Computed values

Task: estimate the hybrid DFT (HSE06) result for PbMoO4 (I41/amd, no. 141).
Answer: calculated band gap 4.0 eV

Q: What does DFT (r2SCAN) give for a (10-14) slab of GdTa7O19 (P-6c2, no. 188)?
A: The specific surface energy is 1.5 J/m2.

Q: What does strained cells' stresses (r2SCAN) give for Pt3SeS2 (P42/mmc) (temperature: 900, bands: hse06, carriers: holes, doping: 19)?
A: The input longitudinal modulus for the AMSET calculation is 176 GPa.

Task: estimate the DFT (r2SCAN) result for a (331) slab of Ca2TlIn (Fm-3m, no. 225) (remark: perhaps lowered by a distortion).
Answer: specific surface energy 0.7 J/m2

Q: What does r2SCAN+rVV10 give for Cd8SbAsP2I4 (P-4, no. 81)?
A: The formation energy per atom is -0.3 eV atom⁻¹.

Task: estimate the harmonic phonons (r2SCAN+U, with PBEsol+U's Born charges) result for K3FeO4 (Pnma, no. 62).
Answer: r2SCAN+U frequency of the lowest zone-center optical mode (imaginary reported as negative) -92 1/cm, r2SCAN+U maximum zone-center phonon frequency without the nonanalytic correction 773 1/cm, wavenumber of the softest cell-doubling mode from r²SCAN+U (negative when imaginary) -80 1/cm, largest imaginary phonon frequency (r2SCAN+U, reported as negative, 0 if none) -92 1/cm and upper limit of the r²SCAN+U phonon spectrum 794 1/cm

Task: estimate the HSEsol result for ZrAuIn (F-43m).
Answer: atomic volume 22 Å³ per atom

Task: estimate the DD-RSH-CAM with spin-orbit coupling result for alpha-NaSbS2.
Answer: calculated band gap 1.6 eV
In the lab, it shows a band gap of 1.73 eV (monoclinic, powder, 300 K, UV-Vis diffuse reflectance).

Task: estimate the r2SCAN, from the optical spectrum result for Cu2PtSc3O6 (P-3m1, no. 164).
Answer: ħω_p (Drude) 2.31 eV

Task: estimate the TASK result for AgGaS2 (Pmc21).
Answer: calculated difference between the minimum direct gap and the fundamental gap with the TASK functional 0.00 eV

Task: estimate the hybrid DFT (HSE06) result for Zr2N2Te (P-3m1, no. 164).
Answer: atomic volume 17 Å³ per atom

Q: What does r2SCAN+rVV10 give for HgGeSe (P21/m, no. 11)?
A: The bulk modulus is 29 GPa.